DFT results

formula & symmetry & system & theory & result & measured \\
\hline
Rh$_3$Sn & I4/mmm & - & WC & density of states within about 0.2 eV of the Fermi level 1.315 states/eV per atom; mean Fermi velocity 2.051 10⁵ m/s; energy relative to the P63/mmc structure 0.89 meV/atom & - \\
Cd$_2$MgZn$_3$S$_2$Se$_4$ & P1 & - & PET-MAD-S 1.6+D3(BJ) (machine-learned potential) & shear modulus (Hill average) 22.59 GPa; Young's modulus (Hill average) 60.28 GPa; highest zone-centre vibration of the computed cell 358.0 cm⁻¹; energy of mixing from CdZn2SSe2 and CdMg2SSe2 in the Imm2 structure 5.140 meV/atom; Poisson's ratio (Hill average) 0.334; longitudinal speed of sound in a polycrystal 4.332 km/s & - \\
BaZnGe & P6$_3$/mmc & +1.6% (0001) biaxial strain & HSE06 hybrid DFT & density of states within about 0.2 eV of the Fermi level 0.082 states/eV per atom; energy relative to the unstrained cell 4.413 meV/atom; mean in-plane stress, positive in tension 1.573 GPa & - \\
PbGe & C2/m & P = 2 GPa & AM05 & density of states within about 0.2 eV of the Fermi level 0.140 states/eV per atom & - \\
CaSc$_2$O$_4$ & Cmcm & - & r2SCAN meta-GGA & volume 11.8 Å³ per atom & CaSc2O4 (Pnma): volume = 11.80 Å³/atom (diffraction) \\
IrPd & P4/mmm & - & DFT (PBEsol) & resistivity at 300 K 7.9 μΩ cm & - \\
In$_3$Ga$_4$P$_6$As & R3m & +1.5% (0001) biaxial strain & DFT (PBEsol) & energy relative to the unstrained cell 4.819 meV/atom; mean in-plane stress, positive in tension 2.216 GPa & - \\
RbBrF$_2$ & R$\bar{3}$m & - & r2SCAN+D3(BJ) & lowest optical phonon at the zone centre (negative if imaginary) 67.43 cm⁻¹; mean electronic relative permittivity 2.133; long-wavelength refractive index (mean over directions) 1.460; birefringence (extraordinary less ordinary index) 0.204 & - \\
Ca$_2$AuO$_2$Br & R$\bar{3}$m & - & BEEF-vdW & lowest optical phonon at the zone centre (negative if imaginary) 67.21 cm⁻¹ & - \\
ZnGa$_2$STe$_2$Se & P1 & -1.6% (100) biaxial strain & HSE06 hybrid DFT & computed band gap 1.78 eV & - \\
Li$_2$H$_4$O$_2$BrI & Pmm2 & +0.5% [001] uniaxial strain & r2SCAN+D3(BJ) & volume 13.8 Å³ per atom & - \\
Ta$_2$W$_2$Al & I4/mmm & fixed Ta$_2$W$_2$Cu cell & r2SCAN meta-GGA & mean distance to the nearest neighbour 2.725 Å; mean distance from the Al site to its 8 nearest neighbours 2.755 Å & - \\
CdAlBiTe & R3m & - & DFT (PBEsol) & volume 32.9 Å³ per atom & - \\
Y2Ni2Ga & Immm & +1.5% biaxial strain in the (001) plane & optB86b-vdW & density of states within about 0.2 eV of the Fermi level 0.705 states/eV per atom; energy relative to the unstrained cell 3.838 meV/atom; mean in-plane stress, positive in tension 2.206 GPa & - \\
NiCo$_2$Si$_2$ & P3m1 & - & OFR2 & energy of formation -0.36 eV per atom & - \\
CuNiSn$_4$ & R$\bar{3}$m & - & DFT (PBEsol) & energy of formation -0.12 eV per atom & - \\